According to PBEsol, ZrBeSi (P-6m2) has a phonon-limited electrical resistivity at 300 K in the lowest-resistivity direction of 11.48 uOhm cm, a maximum-to-minimum directional resistivity ratio of 1.15, a phonon-limited electrical resistivity at 77 K from the Ziman formula of 1.04 uOhm cm, a phonon-limited (1/ρ)(dρ/dT) at T = 300 K of 0.436 % per K, a Drude scattering time τ at 300 K of 64.5 fs and a Drude plasma frequency ω_p from PBEsol of 2.46 eV.

According to HSE06, stephanite (Ag₅SbS₄) has a calculated smallest direct gap of 1.56 eV. When it is measured, the band gap is 1.6 eV (stephanite).

At the PBEsol, at 300 K with vibrations level, W2Mo (P-3m1) shows a PBEsol volume at 300 K including vibrational effects of 15.64 Å³ per atom.

At the r2SCAN level, YC2 (C2/m) shows a magnetization M of 0.0 μB per atom.

At the r2SCAN level, cubic TaCsF₆ (#205) shows a theoretical density of 4.63 g/cm3, an E_hull (compound itself excluded from the hull) of 27 meV per atom and a cohesion energy of 5.25 eV atom⁻¹.

At the r2SCAN+D4 level, hexagonal MoS₂ (#194) shows a volume of 20 Å³ per atom. Experiment gives it a volume of 17.73 Å³/atom (diffraction).

According to r2SCAN, of the electrons alone, at long wavelengths, orthorhombic CuLiS (#63) has an optical anisotropy Δn of 0.252 and a real part of the refractive index of 2.714.

According to r2SCAN, trigonal Mg₂SiO₄ (#164) has a ΔE_f of -3.0 eV atom⁻¹. As measured, Mg2SiO4 (forsterite, Pnma) has a formation enthalpy of -2176.9 kJ/mol (298 K).

At the HSE06 level, K2Cd3Br8 (R-3m) shows a calculated smallest direct gap of 4.19 eV.

According to r2SCAN, the (103) surface of PrNi2Si2 (I4/mmm) (no spin) has an E_vac − E_F of 3.8 eV.

According to r2SCAN+rVV10, hexagonal AlLiGeO₄ (#181) has a magnetization M of 0.0 μB per atom.

At the r2SCAN+rVV10 level, MoO3·H2O (P21/c) shows a ΔE_f of -1.7 eV atom⁻¹. As measured, H2MoO4 (P-1) has a formation enthalpy of -1046 kJ/mol (white form).

According to r2SCAN+rVV10, triclinic ordered In₁.₅Al₀.₅Se₃ (#1) has a volume of 28 Å³ per atom.

At the r2SCAN+rVV10 level, trigonal H₆O₂SnCl₆ (#150) shows a theoretical density of 2.54 g/cm3, an E_hull (compound itself excluded from the hull) of 13 meV per atom and a cohesion energy of 3.10 eV atom⁻¹.

At the r2SCAN level, cubic SnRh₂Li (#225) shows a volume of 14 Å³ per atom.

At the r2SCAN level, wurtsalt ZrZnN₂ (#156) shows an ion-clamped dielectric constant (r²SCAN) of 7.94.

According to HSE06, Cs2TlBiI6 (R-3) has a calculated electronic band gap of 2.1 eV.

At the r2SCAN+rVV10 level, cubic ZnY₂Se₄ (#227) shows a wavenumber of the lowest optical phonon at the Γ point of 51 1/cm and a phonon ω_max of 252 1/cm.

At the r2SCAN+rVV10 level, monoclinic W₂ScLuN₆ (#8) shows a wavenumber of the lowest optical phonon at the Γ point of 74 1/cm and a highest phonon frequency at Γ with the non-analytical term correction of 972 1/cm.

At the r2SCAN level, B2TeO6 (P21/c) (remark: without LO-TO splitting) shows an ω_max(Γ) of 1425 1/cm.

According to r2SCAN, monoclinic ordered CuPSe₀.₅S₀.₅ (#9) (remark: without LO-TO splitting) has an ω_max(Γ) of 466 1/cm.

At the r2SCAN level, tetragonal VNb₃B₄O₁₆ (#115) shows an ion-clamped dielectric constant (r²SCAN) of 6.50.

At the PBEsol level, rhombohedral Sc₄N₃S (#166) shows an electrical resistivity of a square nanowire 8 nm wide at 300 K of 28.8 uOhm cm.

At the r2SCAN+rVV10 level, AgCO2 (P21/c) shows a total (electronic + ionic) dielectric constant of 8.

According to an independent-particle absorption spectrum (r2SCAN+D4, shifted to HSE06's gap), triclinic NbOBr₂ (#2) has an ion-clamped dielectric constant within the independent-particle approximation (IPA) of 5.53 and a calculated optical absorption edge minus bandgap of 0.31 eV.

At the r2SCAN, averaged at 300 K level, beta-GaSe shows a direction-averaged hole mass of 0.34 mₑ. In experiments on it, the hole mass is 0.2 m_e (hexagonal, along c).

According to r2SCAN, averaged at 300 K, tetragonal TiHfKN₃ (#107) has a direction-averaged hole mass of 0.62 mₑ.

At the r2SCAN level, UV2O8 (C2/m) shows an optical permittivity ε_opt of 6.33.

According to r2SCAN, of the electrons alone, at long wavelengths, Sc2(CN2)3 (R32) has a real part of the refractive index of 2.087 and an optical anisotropy Δn of 0.770.

According to r2SCAN, quasi-harmonic to first order, L12 TiPt3 (Pm-3m) has an α_V/3 at 300 K (r2SCAN) of 9.3 ppm/K, a mean α_L (r²SCAN, 300–1000 K) of 9.6 ppm/K, a r2SCAN Grüneisen parameter γ at 300 K of 2.68 and a (∂P/∂T)_V at 300 K (r2SCAN) of 7.14 MPa/K.

According to r2SCAN, hexagonal InCdLa (#186) has a magnetization M of 0.0 μB per atom.

According to r2SCAN+U, orthorhombic NiSrO₂ (#63) has a magnetization M of 0.0 μB per atom.